Computed values

Compound, Space group, Case, measured, Method, Result
ordered CdSe₀.₅S₀.₅, I4̄2d, temperature: 300, -, DFT (r2SCAN), "maximum directional lattice thermal conductivity at room temperature from the Boltzmann transport equation with r2SCAN 8.11 W/mK; Tr(κ_L)/3 of the isotopically pure material at room temperature (BTE, r2SCAN functional) 8.08 W/mK; four-phonon scattering fraction for heat-carrying modes at room temperature from the Boltzmann transport equation with r2SCAN 36.6 %; Λ_50 at room temperature (phonon BTE, r2SCAN) 245.0 nm; κ_ph,a (300 K, r2SCAN BTE) 7.84 W/mK; κ_L along b at room temperature (r2SCAN, phonon BTE) 7.84 W/mK"
HfSiO₄ (hafnium silicate), I4₁/amd, -, "Young's modulus 297 GPa (powder, nanoindentation)", DFT-PBEsol, G 108 GPa; modulus of elasticity in tension 280 GPa
BaNb₇O₉, P4/mmm, -, -, DFT (r2SCAN), ρ 7.04 g cm⁻³; E_hull (compound itself excluded from the hull) -3 meV atom⁻¹; cohesive energy 6.79 eV atom⁻¹; electronic DOS g(E_F) 0.21 per eV per atom
Bi₂O₃ (bismuth oxide), Pccn, -, "Bi2O3 (monoclinic, P21/c): density 9200 kg/m³; Bi2O3 (tetragonal): band gap 2.78 eV; Bi2O3 (β, tetragonal, P-421c): band gap 2.58 eV", hybrid DFT (HSE06), computed smallest direct gap 3.19 eV; bandgap calculated with spin–orbit coupling (SOC) 3.11 eV; ρ 8.06 g cm⁻³; E_hull (compound itself excluded from the hull) -47 meV atom⁻¹
K₂BeSnTe₄, I4̄2m, -, -, r²SCAN's bands fitted to HSE06's (with spin-orbit coupling), "HSE06 band gap of the underlying bands, including spin–orbit coupling 1.30 eV"
Sc₂O₂S (scandium oxysulfide), P6₃/mmc, start: r²SCAN, -, GW (G0W0@r²SCAN), computed band-gap energy 3.9 eV
KScW2O8, P-3m1, -, -, r²SCAN+rVV10, net spin moment 0.0 Bohr magnetons per atom
Sr₃In₂P₄, Pnnm, -, -, AMSET (on r²SCAN's bands), electron drift mobility in the photodiode 216.2 cm² V⁻¹ s⁻¹; μ_p in the photodiode 59.9 cm² V⁻¹ s⁻¹
Zr₃Ag₄Zn₂, Cccm, (101) facet, -, r²SCAN+rVV10, γ_surf 1.7 J/m²
AgIn₅Se₈, P4̄2m, -, "band gap 1.1 eV (polycrystal, UV-vis absorption edge)", HISS, computed E_g (HISS) 1.52 eV; offset of the lowest direct gap above the band gap calculated with HISS 0.09 eV
La₂MgSnO₆, P2₁/c, -, -, Boltzmann equation in the hybrid HSE06, off-diagonal share of the lattice thermal conductivity at room temperature in an HSE06 BTE calculation 8.89 %; max/min LTC anisotropy at room temperature (DFT-HSE06 + BTE) 1.23; HSE06 lattice thermal conductivity along the least conductive direction at room temperature 4.01 W/mK; mean frequency-normalised phonon linewidth at room temperature from HSE06 Boltzmann transport 2.64 %; direction-averaged lattice thermal conductivity κ_lat at room temperature from the HSE06 phonon BTE 4.50 W/mK
MgFeGeO4, Pnma, -, -, r²SCAN+U, E_f -2.2 eV atom⁻¹
ordered Mg₀.₇₅Zn₀.₂₅O, Pmn2₁, "temperature: 300, mass of: Zn, mass: 24.3", -, "Boltzmann equation in the hybrid HSE06, with Zn's mass set to 24.3", "HSE06 Boltzmann-transport mean phonon thermal conductivity at room temperature with mass substitution on one element 75.79 W/mK; phonon thermal conductivity κ_ph in the best heat-conducting direction at room temperature from HSE06 Boltzmann transport, with the mass of one atomic species altered 82.36 W/mK; lattice thermal conductivity along the least conductive direction at room temperature (BTE, HSE06, atomic mass of one element changed) 71.74 W/mK; lattice thermal conductivity anisotropy ratio κ_max/κ_min at room temperature (BTE, HSE06, one element's mass changed) 1.15; mean lattice thermal conductivity κ_l at room temperature from HSE06 Boltzmann transport, with all elements monoisotopic and one assigned a different mass 82.81 W/mK; mean relative phonon linewidth at room temperature (BTE, HSE06, one element's mass changed) 0.48 %"
orthorhombic indium monosulfide, -, -, -, "HSEsol, of the electrons alone, at long wavelengths", birefringence 0.391; refractive index (RI) 2.808
TiSn₂O₄, P4₂/mbc, -, -, DFT (r2SCAN), "κ_ph,a (300 K, r2SCAN BTE) 2.14 W/mK; κ_L along b at room temperature (r2SCAN, phonon BTE) 2.14 W/mK; c-axis lattice thermal conductivity at room temperature from the Boltzmann transport equation with r2SCAN 5.74 W/mK; Λ_50 at room temperature (phonon BTE, r2SCAN) 24.7 nm; Tr(κ_L)/3 of the isotopically pure material at room temperature (BTE, r2SCAN functional) 3.38 W/mK; four-phonon scattering fraction for heat-carrying modes at room temperature from the Boltzmann transport equation with r2SCAN 13.1 %"
Hf₂ReMn₃, P6₃/mmc, -, -, DFT (r2SCAN), E_f -0.3 eV atom⁻¹
La₂IrCu₃, R3̄m, -, -, DFT (r2SCAN), V/N 18 Å³/atom
Hf2CN, P4/mmm, -, -, DFT (r2SCAN), net spin moment 0.0 Bohr magnetons per atom
Ca₂RuH₆, Fm3̄m, "temperature: 300, mass of: Ru, mass: 190.2", -, "Boltzmann equation in r²SCAN, with Ru's mass set to 190.2", "share of κ_lat due to interband phonon tunnelling at room temperature (r2SCAN, Boltzmann equation, mass substitution on one element) 1.66 %; four-phonon scattering fraction for heat-carrying modes at room temperature from the Boltzmann transport equation with r2SCAN and an altered atomic mass for one element 10.7 %; mean free path Λ_50 at which the normalized cumulative κ_lat reaches 0.5 (r²SCAN BTE, one element's mass modified, T = 300 K) 31.1 nm; lattice thermal conductivity along the a axis at room temperature from the Boltzmann transport equation in r2SCAN with the atomic mass of one element changed 13.60 W/mK; phonon thermal conductivity along the b axis at room temperature from r²SCAN Boltzmann transport calculations with the mass of one atomic species modified 13.60 W/mK; c-axis lattice thermal conductivity at room temperature from the Boltzmann transport equation in r2SCAN with the atomic mass of one element altered 13.60 W/mK"
HfZr₃BN₃, Pm3̄m, -, -, "derived from Eliashberg theory (on r²SCAN's linear response, with PBEsol's spin-orbit correction)", superconducting thermodynamic critical field B_c at T = 0 K 45 mT
LaMg₄Cu, P6̄2m, (0001) facet, -, DFT (r2SCAN), γ_surf 0.9 J/m²
hexagonal dinickel silicide, -, "(101̄3) facet, spin polarisation off", Ni2Si (Pnma): work function 4.94 eV, DFT-PBEsol, work function φ 4.8 eV
orthorhombic perovskite sodium magnesium hydride, -, -, -, hybrid DFT (HSE06), computed band-gap energy 4.6 eV
Ag₂GaBO₄, I4̄, -, -, "derived from AMSET without the carriers' screening of phonons (r²SCAN's bands fitted to HSE06's, with spin-orbit coupling), and from the phonons' Boltzmann equation (r²SCAN)", "ZT_max (n-type, T = 600 K, κ_ph scaled from 300 K) 0.156"